{"compound": "SiH3CH3_ads on tungsten (110)", "method": "RPBE//rev-vdW-DF2", "remark": "the same calculation in rev-vdW-DF2 missed its lab check on binding energies", "Gibbs adsorption energy within the harmonic approximation at 200 °C and 10 Pa [eV]": -0.97, "Gibbs adsorption energy within the harmonic approximation at 300 °C and 10 Pa [eV]": -0.72, "Gibbs adsorption energy within the harmonic approximation at 400 °C and 10 Pa [eV]": -0.48}
{"compound": "wurtzite Al0.75Sc0.25N with 8.33% of the anions replaced by As", "system": "stress-free, one quasi-random Al36Sc12N44As4 cell, single domain", "method": "r2SCAN+rVV10", "remark": "not checked against measurements", "elastic constant C11 [GPa]": 306, "elastic constant C12 [GPa]": 146, "elastic constant C13 [GPa]": 109, "elastic constant C33 [GPa]": 246, "elastic constant C44 [GPa]": 95}
{"compound": "beta-Ga2O3", "system": "F–vacancy defect pair (FO–VGa), charge -1, spin 1/2, on the Ga site with 4 O at a mean 1.84 Å and the O site with 3 Ga at a mean 1.91 Å, about Cs symmetry, nucleus: O with 4 Ga at 1.88 to 2.10 Å, 2.73 Å from the atom with the most spin, mean of 2 alike", "method": "DD-PBE0 on HSE06 geometries", "¹⁷O Fermi contact term [MHz]": -4.73, "anisotropic ¹⁷O hyperfine coupling constant b (A∥ = a + 2b) [MHz]": -4.62, "¹⁷O quadrupole coupling constant [MHz]": -2.28, "local spin population from Voronoi analysis [electrons]": 0.023}
{"compound": "gas-phase dissociative electron attachment e⁻ + tBuBr → CH3CBr(CH2)CH3⁻ (as loosely held pieces) + H", "system": "parent molecule: tert-butyl bromide", "method": "CCSD(T)//ωB97X-D3(BJ)", "remark": "not checked against measurements", "thermochemical onset at 0 K [eV]": 0.90}
{"compound": "SiC (4H polytype, (0001) surface, each top Si singly H-terminated)", "system": "etch step (*C)2SiF2 + HF(g) → (*C)SiF3 + *CH (HF breaking the Si-C back bond; once the site has reacted with 1 HF), 0.98 nm² cell", "method": "r2SCAN+rVV10", "remark": "this method missed its lab check on barriers; on the hexagonally stacked one of this polytype's two terraces; other bonds change too", "reverse activation energy [eV]": 2.79}
{"compound": "gaseous WCl4(OH)⁻", "system": "triplet, anion of: tetrachloro(hydroxo)tungsten", "method": "ωB97M-V//ωB97X-D3(BJ)", "remark": "the singlet is spin-contaminated, so the true gap is probably about twice this", "electronic energy difference (singlet minus triplet) [eV]": 0.34}
{"compound": "monoclinic HfO2", "system": "C–vacancy defect pair (CO–VO), charge -1, spin 1/2, on the O site with 4 Hf at a mean 2.20 Å and the O site with 3 Hf at a mean 2.08 Å, about C1 symmetry, nucleus: Hf with 7 O at 2.05 to 2.26 Å, 3.37 Å from the atom with the most spin", "method": "DD-PBE0 on HSE06 geometries", "local spin population from Voronoi analysis [electrons]": 0.006}
{"compound": "gaseous GeBrI", "system": "name: bromoiodogermylene", "method": "binary-encounter-Bethe (BEB) theory on Hartree-Fock orbitals with an ωB97M-V threshold", "remark": "not checked against measurements", "total electron-impact ionization cross section Q_ion(70 eV) [Å²]": 12.7, "total electron-impact ionization cross section Q_ion(100 eV) [Å²]": 11.6, "total electron-impact ionization cross section Q_ion(200 eV) [Å²]": 8.36, "total electron-impact ionization cross section Q_ion(500 eV) [Å²]": 4.57, "total electron-impact ionization cross section Q_ion(1000 eV) [Å²]": 2.68}
{"compound": "amorphous Ga-Zn mixed oxide with a molar Ga-to-Zn ratio of 5:1", "system": "Ga atom (neighbours O at 1.87, 1.87, 1.94 and 1.95 Å; H at 1.68 Å; nearest metal Ga at 2.83 Å; 1.68 Å from the defect) at an O vacancy holding two H (charge 0; as two H on metals; the missing O was bonded to 2 Ga and 2 Zn; nearest metals Zn at 1.8 Å, Ga at 2.0 Å, Ga at 2.1 Å, Zn at 2.3 Å and Ga at 3.3 Å)", "method": "r2SCAN ΔSCF", "remark": "not checked against measurements; a learned potential made the glass", "Ga 2p BE shift vs. mean Ga BE of the defect-free film [eV]": -0.23}
{"compound": "alpha-quartz SiO2", "space_group": "P3221", "system": "B–Cu defect pair (B_Si–Cu_i), in its lowest form at each charge", "method": "HSE06 hybrid DFT", "remark": "not checked against measurements", "trace of the relaxation volume tensor for q = +1, E_F at the VBM [Å3]": -11.2, "relaxation volume for q = +1, E_F at the CBM [Å3]": 5.6}
{"compound": "wurtzite GaN with Zn on 16.7% of the cation sites and Si on 16.7% of the cation sites", "system": "stress-free, one quasi-random Ga32Zn8Si8N48 cell, lowest unconstrained path found for polarization reversal in 48 formula units", "method": "HSE06 on r2SCAN+rVV10 geometries", "remark": "not checked against measurements", "ferroelectric switching energy barrier [meV per formula unit]": 105.6}
{"compound": "β-Si3N4(0001) (Cl: 6.0 nm⁻², NH: 6.0 nm⁻²)", "system": "etch step (*N)2(*NH)SiCl + H2O(g) → (*N)2(*NH)Si(OH) + HCl(g) (H2O replacing Cl), 1.50 nm² cell", "method": "r2SCAN+rVV10", "ΔE_ZPE, adsorbed reactant to TS [eV]": 0.05, "vibrational zero-point correction to the saddle-point energy relative to the infinitely separated reactants [eV]": 0.09, "ZPE(adsorbed reactant state) − ZPE(separated reactants) [eV]": 0.04, "ΔE_ZPE (separated reactants → separated products) [eV]": -0.04}
{"compound": "ScAl intermetallic", "space_group": "Pm-3m", "method": "DFT (PBEsol)", "remark": "not checked against measurements", "Schottky defect formation energy per formula unit, non-interacting defects [eV]": 1.87, "antisite defect pair formation energy in the dilute limit, without binding energy [eV]": 1.94, "formation energy of an Sc Frenkel pair (isolated vacancy and interstitial) [eV]": 4.88, "formation energy of an Al Frenkel pair (isolated vacancy and interstitial) [eV]": 4.30}
{"compound": "CaCu4In intermetallic", "space_group": "F-43m", "system": "(111) top surface, current along [10-1], single crystal with fully diffuse surfaces", "method": "r2SCAN + a Boltzmann size-effect model", "remark": "not checked against measurements; its bulk resistivity comes from a calculation that missed its lab check", "resistivity of a 5 nm wide square wire at 295 K [micro-ohm cm]": 37.5, "resistivity of a 10 nm wide square wire at 295 K [micro-ohm cm]": 25.8, "resistivity of a 20 nm wide square wire at 295 K [micro-ohm cm]": 19.9}
{"compound": "reaction InCl2(OSiH3)(g) + e⁻ → InCl2⁺(g) + SiH3O(g) + 2e⁻", "method": "PBE0-D3(BJ)//ωB97X-D3(BJ)", "remark": "not checked against measurements", "thermochemical onset at 0 K [eV]": 11.60}
{"compound": "electron-impact cracking of CrOF2 gas to CrOF⁺ + F + 2e⁻", "method": "PBE0-D3(BJ)//ωB97X-D3(BJ)", "remark": "not checked against measurements", "thermochemical onset at 0 K [eV]": 14.23}
{"compound": "amorphous Si2N2O with 1.7 NH2, 3.4 OH and 3.4 NH per nm²", "system": "GeH4 adsorbed, 1.18 nm² cell", "method": "HSE06-D3(BJ)//r2SCAN+rVV10", "remark": "not checked against measurements; one patch of a glass that a learned potential made; the slab has a lower form", "non-dissociative adsorption energy (negative if bound) [eV]": -0.35}
{"compound": "H-covered Si(100)-(2×1) at 1 ML (one H per dimer atom)", "system": "reaction Si-H* + SiH2I2 → Si-SiH2I* + HI (ligand exchange on a hydrogen-ended surface), 1.18 nm² cell", "method": "transition-state theory on ωB97M-V//r2SCAN+rVV10", "remark": "not checked against measurements", "base-10 logarithm of the rate constant (s⁻¹) at 300 °C, with the adsorbed state as the initial state": -1.4, "base-10 logarithm of the rate constant (s⁻¹) at 400 °C, with the adsorbed state as the initial state": 0.7}
{"compound": "amorphous InGaZnO4 with a low mass density of 5.24 g cm⁻³", "system": "O atom (bonded to 2 In and 2 Zn; 3.78 Å from the defect) at interstitial H (charge -1; as a hydroxyl; nearest metals Zn at 2.5 Å, In at 2.7 Å, In at 2.9 Å, Zn at 3.0 Å and In at 3.4 Å)", "method": "HSE06 on r2SCAN geometries", "remark": "such values missed their lab check; a learned potential made the glass; the structure isn't a minimum in HSE06; it may ionize in a larger cell; metals trap two of the electrons, and in HSE06 such forms are almost never as stable as charge +1; the sign means little, as η is near 1", "¹⁷O C_Q [MHz]": -2.03}
{"compound": "amorphous Al2O3 surface with an OH density of 7.2 nm⁻²", "system": "reaction C4H4N* + H2 → pyrrole + H* at a full inhibitor layer of pyrrole (bound by pyrrole + OH* → C4H4N* + H2O; 2.7 per nm²), 1.11 nm² cell", "method": "HSE06-D3(BJ)//r2SCAN+rVV10", "remark": "r2SCAN+rVV10 missed its lab check on layers' densities and losses; one patch of a glass that a learned potential made; the slab has a lower form", "ΔE_rxn (separated reactants → adsorbed products) [eV]": 0.78, "reaction energy from the separated reactants to the separated products [eV]": 1.54, "product desorption energy [eV]": 0.76}
{"compound": "zincblende GeSi", "system": "Y on the Ge site (YGe), with the pure elements as reservoirs", "method": "HSE06 hybrid DFT", "remark": "not converged with the cell's size; a hybrid suits this metal reservoir poorly; not checked against measurements", "formation energy in the +1 charge state with the Fermi level at the valence band maximum [eV]": 2.27, "formation energy in the 0 charge state with the Fermi level at the valence band maximum [eV]": 2.44}
{"compound": "molybdenum cobalt boride (Mo2CoB2)", "space_group": "Immm", "experiment": "a = 3.166, b = 4.568, c = 7.091 Å (powder XRD, on the paper's own axes)", "method": "r2SCAN meta-GGA", "a [Å]": 3.1543, "unit cell dimension b [Å]": 4.5376, "lattice constant c [Å]": 7.0783}
{"compound": "2H-phase MoSe2 (P63/mmc) with 2% Nb-for-Mo substitution (dopant concentration 3.2×10²⁰ cm⁻³)", "system": "bulk layered crystal, periodic array of neutral dopants, at the undoped r2SCAN+rVV10 lattice, no spin-orbit coupling", "method": "r2SCAN on r2SCAN+rVV10 geometries", "remark": "not checked against measurements", "Fermi energy below the valence band edge for jellium doping of the pure host to the same hole density [eV]": 0.179}
{"compound": "TaF5 + SiCl2 → Ta(SiCl2F)F4 (insertion, gas phase)", "method": "collision theory for hard spheres 5 Å across", "remark": "not checked against measurements; no saddle was found, and the real rate may be far lower; may be far slower at low pressure", "log10 of an upper limit on the rate constant (cm³ molecule⁻¹ s⁻¹) at 100 °C in the high-pressure limit": -9.6, "log10 of an upper limit on the rate constant (cm³ molecule⁻¹ s⁻¹) at 200 °C in the high-pressure limit": -9.5, "log10 of an upper limit on the rate constant (cm³ molecule⁻¹ s⁻¹) at 300 °C in the high-pressure limit": -9.5, "log10 of an upper limit on the rate constant (cm³ molecule⁻¹ s⁻¹) at 400 °C in the high-pressure limit": -9.5}
{"compound": "zinc blende AlN doped with 16.7% Y on the cation sites", "system": "stress-free, one quasi-random Al40Y8N48 cell", "method": "DFT-LDA", "remark": "not checked against measurements", "energy relative to the wurtzite-type (B4) structure [meV per formula unit]": 78.2}
{"compound": "a-In–Ga–Zn–O with cation ratio In:Ga:Zn = 2:2:1", "system": "12 non-hydroxyl O atoms (those within 4 Å of the defect) at interstitial H (charge +1; as a hydroxyl; nearest metals Zn at 2.4 Å, Zn at 2.4 Å, In at 2.7 Å, In at 3.4 Å and Ga at 3.5 Å)", "method": "r2SCAN meta-GGA", "remark": "not checked against measurements; a learned potential made the glass; without the cell's charged background, about 0.2 eV higher per unit of positive charge", "initial-state contribution to the mean oxygen 1s binding-energy shift from the same atoms in the absence of the defect [eV]": 0.11}
{"compound": "H3O⁺-assisted Si–O bond scission of SiH3-OH by aqueous HF", "system": "3 further explicit waters, etchant at 1 mol/L, its parts already together, associative path", "method": "DLPNO-CCSD(T)/CBS//B3LYP-D4 plus ωB97M-V/SMD solvation", "remark": "this method missed its lab check; the change with temperature is unreliable", "log10 of the pseudo-first-order Eyring rate constant per bond in s⁻¹ at 80 °C and 1 mol/L preassociated etchant": 3.9}
{"compound": "hydroxylated m-ZrO2(-111) (4.5 bridging OH nm⁻²)", "system": "reaction OH* + CF3COOH → O2CCF3* + H2O (surface group's replacement), 1.33 nm² cell", "method": "ωB97M-V//r2SCAN+rVV10", "remark": "not checked against measurements; a more strongly bound state lies off this path", "reactant adsorption energy (negative if bound) [eV]": -1.23}
{"compound": "MgH + NH2 dissociation channel of the isolated MgH(NH2) molecule", "method": "r2SCAN-D4//ωB97X-D3(BJ)", "remark": "not checked against measurements", "energy required to break the bond at T = 0 K [eV]": 3.37}
{"compound": "[Ni(C2H4NO2)(OH)(H2O)3] in aqueous solution", "system": "octahedral, triplet, ligand bound by 1 amine N and 1 carboxyl O; ligand, in any protonation state: glycinate", "method": "ωB97M-V/SMD//B3LYP-D4 with 12 explicit outer waters", "total IAO charge on the outer water molecules [e]": -0.14}
{"compound": "RbIn4 intermetallic", "space_group": "I4/mmm", "system": "r2SCAN structure", "method": "LAK + Boltzmann transport with a constant relaxation time", "remark": "the same calculation in r2SCAN missed its lab check on Hall coefficients for a constant mean free path; a component's sign depends on the scattering that is assumed; so anisotropic that a polycrystal's value can lie far from the mean", "ordinary Hall coefficient for B ∥ a and ω_cτ ≪ 1 at 295 K (R_H < 0 for electrons) [×10⁻¹⁰ m³/C]": -1.91, "normal Hall coefficient at 295 K in a weak magnetic field parallel to c (negative for n-type conduction) [×10⁻¹⁰ m³/C]": 2.66, "direction-averaged ordinary low-field Hall coefficient R_H at 295 K (negative for electrons) [×10⁻¹⁰ m³/C]": -0.388}
{"compound": "gaseous WF5(OEt)", "system": "name: ethoxopentafluorotungsten", "method": "B2GP-PLYP-D3(BJ)//ωB97X-D3(BJ)", "remark": "not checked against measurements; the ion is at best metastable", "IE_ad [eV]": 10.95}